Computed values

formula	space group	system	theory	remark	result	experiment
Nb3TaTiMo2	R3m	m/n superlattice, m = 1, n = 1	r2SCAN	-	density of electronic states g(E) within roughly 0.4 eV on either side of the Fermi level 1.032 states/eV per atom	-
CoAlSi	P4/nmm	-	WC	doubtful: it includes the strain energy of another functional's geometry	ΔEf -0.50 eV/atom	-
MgCdAt4	I-4	m/n superlattice, m = 3, n = 3	DSH	-	computed band gap 3.77 eV	-
RbGaAsH	P63mc	-	HSE06	-	ΔEf -0.45 eV/atom	-
L12 MnNi3	Pm-3m	-	r2SCAN+rVV10	-	mean atomic volume 11.1 Å3/atom	volume 11.60 Å³/atom (diffraction)
BaHgGe	P63/mmc	-	r2SCAN	-	mean atomic volume 30.4 Å3/atom	-
CrCu3	Pm-3m	-	r2SCAN	not the ground state	density of electronic states g(E) within roughly 0.4 eV on either side of the Fermi level 0.425 states/eV per atom; electron spin polarization in an energy window around EF -1.38 %; largest atomic spin magnetic moment 3.742 μ_B	-
AgAlS2	P3m1	-	AFQMC	-	energy of cohesion 4.009 eV/atom	-
NaSmTe2	R-3m	-	PBEsol	-	total magnetic moment per atom 1.26 μB per atom	-
α-AgGaO2	-	-	PBEsol	-	mean atomic volume 11.9 Å3/atom	AgGaO2 (Pna21): volume 13.59 Å³/atom (293 K, diffraction)
ZnSe	Fm-3m	-	HSE06	-	mean atomic volume 18.9 Å3/atom	ZnSe (F-43m): volume 22.55 Å³/atom (diffraction)
Fe4Co2SiGe	P-4m2	1 + 1 superlattice	r2SCAN	-	total magnetic moment per atom 1.38 μB per atom	-
NbVMoAl	Ama2	-	r2SCAN	-	mean atomic volume 15.5 Å3/atom	-
ZrRu2SiGe	P4/mmm	m/n superlattice, m = 1, n = 1	PBEsol	doubtful: the k-mesh, or the interpolation on it, may be too coarse	density of electronic states g(E) within roughly 0.4 eV on either side of the Fermi level 0.498 states/eV per atom	-
IrIn4	Fmmm	-	PBEsol	-	mean atomic volume 23.7 Å3/atom	-
Zr2TeSeS2	P2/m	2 + 2 superlattice	r2SCAN+D3(BJ)	-	mean atomic volume 25.8 Å3/atom	-
Zn2SiGeP2Sb2	P1	m/n superlattice, m = 3, n = 3	HSE06	-	ΔEf -0.15 eV/atom	-
TiRh4Cd2Al	P4/mmm	-	PET-MAD-S 1.6 (machine-learned potential)	-	modulus of rigidity (Hill average) 64.49 GPa; polycrystalline Young's modulus (Hill) 172.2 GPa; elastic stiffness c11 266.1 GPa; elastic stiffness c12 115.0 GPa; elastic stiffness c13 139.6 GPa; elastic stiffness c33 244.3 GPa	-
LaCeCu2Si2	P-3m1	m/n superlattice, m = 1, n = 1	PBEsol	-	mean atomic volume 19.8 Å3/atom	-
scheelite-type SrMoO4	I41/a	-	PBEsol	-	mean atomic volume 14.4 Å3/atom	volume 14.64 Å³/atom (298 K, diffraction)
zinc-blende HgSe	F-43m	-	SG4	-	B0 51 GPa	bulk modulus 51.7 GPa (zincblende)
CaCuSb	F-43m	-	r2SCAN-L	-	mean atomic volume 23.0 Å3/atom	CaCuSb (P63/mmc): volume 23.29 Å³/atom (diffraction)
TiRu2	Cmmm	-	WC	-	density of electronic states g(E) within roughly 0.4 eV on either side of the Fermi level 1.145 states/eV per atom	-
ZrIr2Cu	P4/mmm	-	PET-OMat-S (machine-learned potential)	-	ΔEf -0.56 eV/atom	-
Cd2SeS	P3m1	m/n superlattice, m = 3, n = 3	r2SCAN	-	mean atomic volume 27.2 Å3/atom	-
1T-HfS2	-	-	rVV10	-	reciprocal of the direction-averaged inverse hole effective mass 0.708 m_0	-
Sr2SbBr	R-3m	-	RPA@r2SCAN	-	ΔEf -1.70 eV/atom	-
Hf2AuAl	I4/mmm	-	PET-OMat-S (machine-learned potential)	-	mean atomic volume 18.9 Å3/atom	-
Co2Ni3Pt3Al4	Pm	m/n superlattice, m = 1, n = 1	EAM (force field)	doubtful: it relaxed to a cell whose proportions differ from the given one's by over 8%	modulus of rigidity (Hill average) 47.64 GPa; polycrystalline Young's modulus (Hill) 128.9 GPa; Poisson's ratio (Hill) 0.353; longitudinal wave velocity of the polycrystalline aggregate 4.548 km/s; aggregate shear-wave velocity VS 2.166 km/s; Debye temperature from elastic constants 305.0 K	-
YGe3	Cmcm	-	HISS	-	mean atomic volume 20.4 Å3/atom	-
BaPdAgSb2	P4/nmm	-	TPSS	-	density of electronic states g(E) within roughly 0.4 eV on either side of the Fermi level 0.359 states/eV per atom	-
Ta4ReWMnCr	Pmm2	m/n superlattice, m = 3, n = 3	PBEsol	-	mean atomic volume 15.2 Å3/atom	-